First-principles data

compound & symmetry & system & experiment & functional & result \\
\hline
InSe & R3m & (0001) biaxial strain, ε = +0.75% & unstrained InSe (rhombohedral, R3m): density 5.53 g/cm³; unstrained InSe (γ, R3m): a = 4.001 Å (single crystal) & PBE+D3(BJ) & lattice constant a 4.057 Å; lattice constant c 24.66 Å; density 5.493 g/cm³; mean distance to the nearest neighbour 2.662 Å; shortest distance from Se to its first shell of neighbours 2.662 Å; longest distance from Se to its first shell of neighbours 2.663 Å \\
Y4As2S3 & P-6m2 & - & - & r²SCAN & lattice constant a 8.261 Å; lattice constant c 3.898 Å; density 4.337 g/cm³; mean distance to the nearest neighbour 2.749 Å \\
Ni$_{2}$PdFe & Pmm2 & - & - & PBEsol & lattice constant a 3.604 Å; lattice constant b 3.629 Å; lattice constant c 7.207 Å; density 9.853 g/cm³; mean distance to the nearest neighbour 2.497 Å; shortest distance from Ni to its first shell of neighbours 2.444 Å \\
Nb$_{4}$Ni$_{2}$FeAs$_{8}$ & P$\bar{4}$m2 & - & - & PBE & lattice constant a 3.791 Å; lattice constant c 17.02 Å \\
MoTiCN & Cm & (001) biaxial strain, ε = -3.6% & - & PBEsol & lattice constant a 4.912 Å; lattice constant b 8.533 Å; lattice constant c 5.758 Å; density 7.012 g/cm³; mean distance to the nearest neighbour 1.989 Å; shortest distance from C to its first shell of neighbours 1.956 Å \\
nickeline (NiAs) & - & external pressure of 10 GPa & NiAs (NiAs type, P63/mmc) at ambient pressure: a = 3.61, c = 5.03 Å (composition may deviate from nominal); NiAs (niccolite, P63/mmc) at ambient pressure: density 7.776 g/cm³ (X-ray density) & PBEsol & lattice constant a 3.533 Å; lattice constant c 4.853 Å; density 8.460 g/cm³; mean distance to the nearest neighbour 2.373 Å; shortest distance from As to its first shell of neighbours 2.373 Å; longest distance from As to its first shell of neighbours 2.373 Å \\
BaCaZr2O6 & Cmmm & - & - & r²SCAN & lattice constant a 8.157 Å; lattice constant b 8.289 Å; lattice constant c 4.184 Å; density 5.351 g/cm³; mean distance to the nearest neighbour 2.204 Å \\
NiTi$_{2}$HfSi$_{4}$ & Pm & (100) biaxial strain, ε = +0.75% & - & r²SCAN & lattice constant a 4.889 Å; lattice constant b 3.721 Å; lattice constant c 6.838 Å; density 6.032 g/cm³; mean distance to the nearest neighbour 2.416 Å; shortest distance from Ti to its first shell of neighbours 2.584 Å \\
SnSi$_{4}$Ge$_{11}$ & Pm & (010) biaxial strain, ε = +1% & - & r²SCAN & lattice constant a 6.987 Å; lattice constant b 3.986 Å; lattice constant c 13.27 Å; density 4.628 g/cm³; mean distance to the nearest neighbour 2.432 Å; shortest distance from Si to its first shell of neighbours 2.338 Å \\
Ga$_{2}$InP$_{2}$As & P3m1 & external pressure of 6 GPa & - & r²SCAN & lattice constant a 3.904 Å; lattice constant c 9.689 Å; density 5.080 g/cm³; mean distance to the nearest neighbour 2.372 Å; shortest distance from Ga to its first shell of neighbours 2.318 Å; longest distance from Ga to its first shell of neighbours 2.381 Å \\
AlGa$_{2}$InO$_{6}$ & Cm & external pressure of 3 GPa & - & PBE & lattice constant a 12.30 Å; lattice constant b 3.111 Å; lattice constant c 6.082 Å; density 5.549 g/cm³; mean distance to the nearest neighbour 1.889 Å; shortest distance from O to its first shell of neighbours 1.832 Å \\
cubic CsPbBr3 & Pm-3m & +1.6% uniaxial strain along [111] & unstrained CsPbBr3 (Pm-3m): a = 5.87 Å (diffraction); unstrained CsPbBr3 (orthorhombic, Pnma): density 4.87 g/cm³ (300 K) & r²SCAN & lattice constant a 5.951 Å; density 4.571 g/cm³; mean distance to the nearest neighbour 3.216 Å; shortest distance from Pb to its first shell of neighbours 2.975 Å; longest distance from Pb to its first shell of neighbours 2.975 Å; mean transverse strain -0.630 % \\